DFT results

| Crystal | Symmetry | System | Functional | Remark | Result | experimental value |
|---|---|---|---|---|---|---|
| orthorhombic Al4Ga3InLa2 | Amm2 | uniaxial strain ∥ [001]: -0.8% | PBEsol | - | lowest zone-center optical phonon frequency (negative if imaginary) 69.85 1/cm | - |
| hexagonal Y3O | P6322 | - | HSE06 | - | calculated Eg 0.00 eV | - |
| tetragonal ordered InP0.4As0.6 | I-4m2 | - | PET-OMat-S (machine-learned potential) | - | lowest zone-center optical phonon frequency (negative if imaginary) 44.62 1/cm; average κL at 300 K 18.89 W/(m K); lattice thermal conductivity perpendicular to the c axis at 300 K 21.09 W/(m K); directionally averaged lattice thermal conductivity at 300 K without isotope scattering 18.92 W/(m K) | - |
| tetragonal GaNi2Ag | P4/mmm | - | LAK | doubtful: it includes the strain energy of another functional's geometry | enthalpy of formation 0.07 eV per atom | - |
| monoclinic CdAg2SiSSe3 | Cm | - | PBEsol | - | lowest zone-center optical phonon frequency (negative if imaginary) 29.07 1/cm | - |
| pyrite-type silicon(IV) oxide | Pa-3 | 6 GPa | PBE0 | - | average volume per atom 7.1 Å³/atom | SiO2 (P3221) at ambient pressure: volume = 12.54 Å³/atom (diffraction) |
| Fe6AlGaSi4 | I4/mmm | +1.5% uniaxial strain along [001] | PET-MAD-S 1.6 (machine-learned potential) | - | average volume per atom 10.7 Å³/atom | - |
| NbSiBi | P4/nmm | - | HSE06 | - | enthalpy of formation -0.29 eV per atom | - |
| tetragonal NiRh2YB | P4/mmm | - | r2SCAN | - | average volume per atom 13.9 Å³/atom | - |
| rhombohedral CdLi2GeBr6 | R3 | keeping the Li2CdSnBr6 lattice | LDA | - | calculated Eg 2.28 eV | - |
| tetragonal Au2CaSr3Sb2 | P-4m2 | - | SOGGA | - | B0 46 GPa | - |
| Hg2Mg2Se3Te | P-4m2 | - | r2SCAN | - | lowest zone-center optical phonon frequency (negative if imaginary) 12.01 1/cm | - |
| monoclinic Cu2Lu2Sr2Se3S3 | Cm | uniaxial strain ∥ [010]: +1.5% | PET-MAD-S 1.6 (machine-learned potential) | - | strain energy 1.776 meV/atom; tension-positive uniaxial stress 1.690 GPa | - |
| orthorhombic MgCaSrPAs | Cmc21 | 1.5 GPa | r2SCAN | - | lowest zone-center optical phonon frequency (negative if imaginary) 83.76 1/cm | - |
| tetragonal SnMg2SiN4 | I-42m | - | mTASK | - | CBM effective mass 0.27 m0 | - |
| SrAlInSnO6 | R3 | +1% biaxial strain in the (11-20) plane | RS-DDH | - | calculated lowest direct bandgap 5.741 eV | - |
| triclinic Sn2ZnMgP3Sb | P1 | - | BEEF-vdW | - | average volume per atom 26.8 Å³/atom | - |
| orthorhombic PbSi5C6 | Pmm2 | - | HISS | - | lowest zone-center optical phonon frequency (negative if imaginary) 120.8 1/cm | - |
| orthorhombic Ta2NbHfGe2 | Cmcm | 10 GPa | r2SCAN | - | density of electronic states g(E) within roughly 0.4 eV on either side of the Fermi level 0.390 states/eV per atom | - |
| tetragonal ordered W2.5Mo0.5Al | P-4m2 | - | PET-OMAD-S (machine-learned potential) | - | G_VRH 130.4 GPa; Hill-averaged Young's modulus 332.2 GPa; C11 481.4 GPa; C12 125.0 GPa; C13 127.0 GPa; C33 479.1 GPa | - |
| triclinic Zr2Hg3Cs2S8 | P-1 | - | r2SCAN+rVV10 | - | CBM effective mass 0.60 m0 | - |
| tetragonal ZnPdLaSi2 | I-4m2 | - | optB88-vdW | without LO-TO splitting | maximum zone-center phonon frequency (no LO-TO splitting) 375 1/cm | - |
| cubic AlBa3O | Pm-3m | - | vdW-DF-C09 | without LO-TO splitting | maximum zone-center phonon frequency (no LO-TO splitting) 174 1/cm | - |
| hexagonal Al2Pt3La | P6/mmm | - | HSE06 | - | ω_max(Γ) of the simulation cell 425.1 1/cm | - |